According to HSE06@PBE, In6TeSSe4 (Cm) has a computed smallest direct gap of 1.314 eV.

According to r2SCAN meta-GGA, MgZnW2O8 (No. 3) (pressurized to 12 GPa) has a computed smallest direct gap of 3.382 eV.

According to HSE06@PBE, yttrium tantalate (No. 115) has a computed smallest direct gap of 4.692 eV. In the lab, YTaO4 (C2/c) shows a band gap of 5.0 eV (transmittance).

According to DFT-LDA, yttrium niobate (No. 65) (pressurized to 2.5 GPa) has a computed smallest direct gap of 2.341 eV. Experimentally, YNbO4 (C2/c) at ambient pressure has a band gap of 4.4 eV (transmittance).